First-principles data

| formula | symmetry | case | theory | mean atomic volume [A^3/atom] | experiment |
|---|---|---|---|---|---|
| tetragonal carborundum (SiC) | P4<sub>2</sub>/mnm, no. 136 | - | r²SCAN | 10.7 | SiC (27-layer polytype, R3m): volume = 10.34 Å³/atom (diffraction) |
| trigonal HfSnS<sub>4</sub> | P-3m1, no. 164 | (0001) plane strained biaxially by +1.5% | PET-OMAD-S+D3(BJ) (machine-learned potential) | 21.1 | - |
| A15 Mo<sub>3</sub>Sn | - | - | HSE | 16.3 | - |
| orthorhombic MgRuIn | Pmmm, no. 47 | - | r²SCAN | 20.4 | - |
| TaW2Ru | F-43m | - | PET-OMAD-S (machine-learned potential) | 15.6 | - |
| KLuS2 | R-3m | - | GGA-PBEsol | 24.0 | volume = 24.61 Å³/atom (301 K, diffraction) |
| NaLiCdO2 | P3m1 | - | r²SCAN | 12.4 | - |
| trigonal Ta<sub>3</sub>W<sub>2</sub>Mo | P3m1, no. 156 | - | MS2 | 16.4 | - |
| orthorhombic Sn<sub>2</sub>STe | Pmn2<sub>1</sub>, no. 31 | - | DFT-LDA | 26.4 | - |
| tetragonal Fe<sub>4</sub>Pd<sub>6</sub>ZnAg | I4/mmm, no. 139 | - | HSEsol | 14.0 | - |
| orthorhombic TaVGe | Fmmm, no. 69 | - | r2SCAN+SOC | 15.6 | - |
| orthorhombic niobium disilicide (NbSi<sub>2</sub>) | Cmcm, no. 63 | - | r2SCAN-L | 15.1 | NbSi2 (P6222): volume = 14.60 Å³/atom (diffraction) |
| monoclinic nickel trialuminide (NiAl<sub>3</sub>) | C2/m, no. 12 | uniaxial strain ε = -1% along [100] | GGA-PBEsol | 13.9 | - |
| Mg2Cu3As | R-3m | - | rev-vdW-DF2 | 15.1 | - |
| LaRhGe | P4/nmm | - | vdW-DF3-opt1 | 21.3 | - |
| orthorhombic RbNbSe<sub>3</sub> | Cmc2<sub>1</sub>, no. 36 | (001) plane strained biaxially by +2% | SevenNet-l3i5 (machine-learned potential) | 31.3 | - |
| monoclinic La<sub>2</sub>Rh<sub>2</sub>Ag | P2/m, no. 10 | (001) plane strained biaxially by +1.2% | PET-MAD-S 1.6 (machine-learned potential) | 23.7 | - |
| monoclinic BSF | P2<sub>1</sub>/m, no. 11 | - | PET-MAD-S 1.6+D3(BJ) (machine-learned potential) | 15.1 | - |
| orthorhombic Ni<sub>3</sub>Cu<sub>2</sub>Ge | Cmmm, no. 65 | - | vdW-DF3-opt2 | 11.3 | - |
| Ag | Fm-3m | -2% uniaxial strain along [110] | DFT-LDA | 15.9 | unstrained Ag (Fm-3m): volume = 17.06 Å³/atom (diffraction) |
| cubic SrMg<sub>5</sub> | F-43m, no. 216 | - | GGA-PBEsol | 26.8 | - |
| orthorhombic CaYC<sub>4</sub> | Cmmm, no. 65 | - | r²SCAN | 14.6 | - |
| rhombohedral Cd<sub>2</sub>Sn<sub>2</sub>ZnSe<sub>5</sub> | R3m, no. 160 | - | DFT-LDA | 28.9 | - |
| orthorhombic IrCrO<sub>4</sub> | Cmmm, no. 65 | - | r²SCAN | 10.1 | - |